DFT results

Within r2SCAN+D3(BJ), Hf2SSe2Te (P3m1) (+2.25% shear strain between [11-20] and [0001]) (remark: doubtful) is found to have an electronic density of states near the Fermi level (within about 0.2 eV) of 0.118 states/eV per atom.
Pd ((110) biaxial strain, ε = -1%) was studied in PBEsol, where its calculated band gap equals 0.00 eV. Measurements on unstrained Pd (Fm-3m) find a band gap of 0 eV (a metal, no gap).
orthorhombic AsGaNi2 (Pmc2_1) ((001) biaxial strain, ε = -1%) was studied in RPBE, where its calculated band gap equals 0.00 eV.
Within PET-OMAD-S (machine-learned potential), ZrO2 (P42/nmc) (+3.6% biaxial strain in the (001) plane) is found to have an average volume per atom of 11.7 Å^3/atom. Experimentally, unstrained ZrO2 (P42/nmc) has a volume of 11.16 Å³/atom (diffraction).
monoclinic Ge2MoRu (P2_1) was studied in rSCAN, where its electronic density of states near the Fermi level (within about 0.2 eV) equals 0.629 states/eV per atom.
monoclinic C3HfNb2 (C2/m) was studied in PBE, where its electronic density of states near the Fermi level (within about 0.4 eV) equals 0.319 states/eV per atom.
trigonal C2SiTa (P3m1) ((0001) biaxial strain, ε = +0.5%) was studied in AM05, where its strain energy per atom equals 0.753 meV per atom and its average in-plane stress (tensile positive) equals 2.095 GPa.
Within PBEsol, rhombohedral Al3GaO6 (R3) ((0001) biaxial strain, ε = +1%) is found to have a relative change in the (0001) interplanar spacing of -0.562 %.
Ga2S2Te (I41md) (+2.4% biaxial strain in the (001) plane) was studied in LDA (remark: doubtful), where its electron band mass equals 0.41 m₀.
Within MACE-MPA-0 (machine-learned potential), rhombohedral PbSn (R-3m) ((10-10) biaxial strain, ε = -3%) is found to have a strain energy per atom of 8.357 meV per atom and an average in-plane stress (tensile positive) of -1.483 GPa.
tetragonal CGeSi2 (P-4m2) was studied in PET-OMAD-S (machine-learned potential), where its average volume per atom equals 15.0 Å^3/atom.
Within LDA, BC8 C is found to have a calculated band gap of 2.52 eV. Experiment gives C (diamond, Fd-3m) a band gap of 5.4 eV (300 K).